Simulation summary

| compound | space group | theory | result | experiment |
|---|---|---|---|---|
| Li4CdAs2 | #160 | HSE | computed bandgap energy 1.17 eV | - |
| ordered Na0.5Li0.5AlTe2 | #82 | r²SCAN | magnetization M 0.00 μB per atom | - |
| Zn4Be3Si3O12S | #218 | r2SCAN, of the electrons alone, at long wavelengths | refractive index 1.752; birefringence 0.000 | - |
| GaTeI | #14 | r2SCAN+D4, averaged at 300 K | mean hole effective mass m_h* 1.49 mₑ | - |
| Cs2TeO3 | #147 | HSE | computed minimum vertical gap between the valence and conduction bands 4.85 eV | - |
| CsNaPdP2 | #63 | HSE06 with spin-orbit coupling | E_g,dir − E_g (HSE06+SOC) 0.13 eV; HSE06 energy gap without minus with spin-orbit interaction 0.00 eV | - |
| LiAlS2 | #26 | time-dependent r2SCAN | energy of the dominant peak in the electron energy-loss spectrum from time-dependent DFT 18.1 eV | - |
| Ag5Te2Br | #62 | r²SCAN | B_0 40 GPa | - |
| Li2BiInS4 | #15 | r2SCAN, harmonic | r2SCAN-calculated lowest optical vibrational frequency at Γ (minus sign for imaginary modes) 33 1/cm; r2SCAN wavenumber of the highest optical mode at Γ excluding the non-analytical term 327 1/cm; softest cell-doubling zone-boundary phonon in r2SCAN (imaginary frequencies given as negative) 17 1/cm; softest unstable phonon frequency calculated with the r2SCAN functional (negative, or 0 if there is none) 0 1/cm; ω_max (r2SCAN) 335 1/cm; centre of gravity of the r²SCAN vibrational density of states 170 1/cm | - |
| LiPbSb2 | #129 | r2SCAN+rVV10 | volume per atom 26.1 Å3/atom | - |
| RbClF | #139 | r2SCAN+rVV10 | maximum Brillouin figure of merit n⁷p²/(ρv) 418.5 10⁻⁹ m² s/kg; pressure derivative of the average refractive index (dn/dP) 17.70 10⁻³ per GPa; largest stress-optical coefficient 33.64 per TPa; maximum acousto-optic figure of merit M_2 for longitudinal waves 16.3 10⁻¹⁵ s³/kg | - |
| PdAsH | Imma | GGA-PBEsol | volume per atom 12.7 Å3/atom | - |
| NaNb3O8 | #8 | r2SCAN, of the electrons alone, at long wavelengths | refractive index 2.201; birefringence 0.085 | - |
| ScCrB4 | #65 | r²SCAN | ΔH_f -0.73 eV atom⁻¹ | - |
| YCo2Ge2 | #139 | r²SCAN | r.m.s. velocity on the Fermi surface 4.44 10⁵ m/s; maximum-to-minimum plasma frequency ratio 1.59 | - |
| KCuHfS3 | Cmcm | r²SCAN | high-frequency dielectric constant ε_∞ 6.53; frequency of the lowest-lying optic mode at the zone centre 55 1/cm; highest zone-centre phonon wavenumber with the longitudinal-optical (LO) correction 344 1/cm | - |
| TaWAs4 | #8 | rev-vdW-DF2 | ρ_calc 10.44 g/cc; E_compound − E_competing phases 18 meV atom⁻¹; D(E_F) 0.45 per eV per atom | - |
| Cs2ZrO3 | #63 | HSE | computed minimum vertical gap between the valence and conduction bands 5.42 eV | - |
| BaCu2Si2 | #139 | r²SCAN | solar absorptance α_s (flat surface) 47 %; plasmonic quality factor −ε_1/ε_2 at 555 nm 0.00; reflectivity at 555 nm 39 %; daylight transmittance at a film thickness of 10 nm 41 %; reflectance difference between polarizations at 555 nm 0 points; ratio of the second-largest to the largest principal plasma energy 0.84 | - |
| ordered LuW0.5Mo0.5N3 | #7 | r2SCAN+rVV10 | magnetization M 0.00 μB per atom | - |
| Co2AsTe2 | P63/mmc | r2SCAN+rVV10 | ρ_calc 7.86 g/cc; E_compound − E_competing phases 43 meV atom⁻¹; energy of cohesion 3.78 eV atom⁻¹; D(E_F) 0.47 per eV per atom | - |
| CuInTiO4 | #160 | r²SCAN | ρ_calc 5.24 g/cc; E_compound − E_competing phases 160 meV atom⁻¹; energy of cohesion 5.23 eV atom⁻¹; D(E_F) 0.17 per eV per atom | - |
| La2ZnO4 | #139 | HSE | ΔH_f -2.85 eV atom⁻¹ | - |
| CuH | P63mc | r²SCAN | volume per atom 7.9 Å3/atom | volume = 8.36 Å³/atom (diffraction) |